Calculated properties

TaSnSe₂ in P6̄m2, No. 187, under uniaxial strain of -2.25% in the [11̄00] direction by MACE-MPA-0 (machine-learned potential) => volume 23.8 Å^3/atom
Ca₃NbVO₈ in Cm, No. 8 by PET-OMat-S (machine-learned potential) => volume 14.6 Å^3/atom
CdZn₃SeTe₃ in Amm2, No. 38 by DFT-LDA => volume 27.4 Å^3/atom
D022 vanadium trialuminide by r2SCAN meta-GGA => volume 14.4 Å^3/atom
Mn2NiSi in P4/mmm by DFT (PBEsol) => volume 11.0 Å^3/atom
AgHg₂InS₄ in I4̄2m, No. 121 by r2SCANh => volume 25.2 Å^3/atom
Hf₂RhNiCu₂Al₂ in P4̄m2, No. 115 by HSE12s => volume 14.8 Å^3/atom
RbLaIn₂Cl₆ in R3, No. 146, (101̄0) biaxial strain, ε = +0.8% by DFT (PBEsol) => volume 35.3 Å^3/atom
Ba2BN2I in R-3m by LAK => volume 27.9 Å^3/atom
IrN₂ (iridium pernitride) in P2₁/c, No. 14, under uniaxial strain of +1.5% in the [100] direction by PET-OMat-S (machine-learned potential) => volume 9.4 Å^3/atom
CsBa₂TlI₆ in R3, No. 146 by r2SCAN meta-GGA => volume 55.5 Å^3/atom
Ag₂ZnBr₄ in I4̄, No. 82 by TM (remark: doubtful: it relaxed to a cell whose proportions differ from the given one's by over 8%) => volume 27.7 Å^3/atom
Mo₂CoB₂ in Immm, No. 71 by r2SCAN meta-GGA => volume 10.1 Å^3/atom
BaAlGaSe₄ in Ama2, No. 40 by PET-OMat-S (machine-learned potential) => volume 30.3 Å^3/atom
Zn₄S₃Se in P4̄m2, No. 115 by CHGNet 0.3.0 (machine-learned potential) => volume 21.0 Å^3/atom
Ta3Au in P4/mmm by r2SCAN meta-GGA => volume 17.7 Å^3/atom; vs measured: Ta3Au (Pm-3n): volume 17.78 Å³/atom (diffraction)
TiMo₃Ga₂C₂ in P3m1, No. 156 by DFT (PBEsol) => volume 13.0 Å^3/atom
NaAlSnO₄ in I4̄, No. 82 by HSE06 hybrid DFT => volume 15.8 Å^3/atom
Sr2LaRuO6 in R-3 by MACE-MPA-0 (machine-learned potential) (remark: not the ground state) => volume 15.1 Å^3/atom
HfTiBS in P3̄m1, No. 164 by r2SCAN meta-GGA => volume 14.6 Å^3/atom
KHTe in P1 by DFT (PBEsol) => volume 28.0 Å^3/atom
La₂SbS in C2/m, No. 12 by r2SCAN meta-GGA => volume 30.8 Å^3/atom
NiAs-type titanium monosulfide, (101̄0) biaxial strain, ε = -2.4% by DFT (PBEsol) => volume 13.9 Å^3/atom; vs measured: unstrained TiS (P63/mmc): volume 15.18 Å³/atom (diffraction)
zinc-blende magnesium selenide by AM05 => volume 27.0 Å^3/atom
1T-HfS2 in P-3m1, at 1 GPa by HSE06+D3(BJ) => volume 20.8 Å^3/atom
Ca2MgTe3 in P-3m1 by r2SCAN meta-GGA => volume 30.4 Å^3/atom
Sc₃Ru₂Ni in P4/mmm, No. 123 by DFT (PBEsol) => volume 15.7 Å^3/atom
AuCoS₂ in R3̄m, No. 166 by HSE06 hybrid DFT => volume 16.9 Å^3/atom
ScCu2GaO4 in P-3m1, at 4 GPa by DFT (PBEsol) => volume 11.5 Å^3/atom
Sc2O2S in P-3m1, -3% uniaxial strain along [0001] by LAK => volume 13.7 Å^3/atom; vs measured: unstrained Sc2O2S (P63/mmc): volume 13.43 Å³/atom (diffraction)
CdZn₄Se₄Te in R3m, No. 160, at 1 gigapascals by DFT-LDA => volume 23.6 Å^3/atom
MgS₂ in Pa3̄, No. 205 by PET-OMAD-S (machine-learned potential) => volume 18.6 Å^3/atom